Simulation summary

## SrAg₂Cl₄ (I422)
DFT-r2SCAN results
formation energy from the elements: -1.5 eV/atom

## LiInSe₂ (R-3m)
r2SCAN+rVV10 results
formation energy from the elements: -1.0 eV/atom

## CdAl₂Se₂S₂ (C2)
DFT-PBEsol results
formation energy from the elements: -0.9 eV/atom

## KInCl₂ (Cmcm)
r2SCAN+rVV10 results
formation energy from the elements: -1.6 eV/atom

## GdIr2 (Fd-3m)
DFT-r2SCAN results
formation energy from the elements: -0.8 eV/atom
experiment: formation enthalpy -210 kJ/mol, or -0.71 eV/atom (powder, direct synthesis calorimetry)

## Ti₂Nb₃Ge₃ (P3)
DFT (LDA) results
formation energy from the elements: -0.6 eV/atom

## PbSnF₈ (I-4m2)
r2SCAN+rVV10 results
formation energy from the elements: -2.4 eV/atom

## LiLa3 (Pm-3m)
DFT-PBE results
formation energy from the elements: 0.1 eV/atom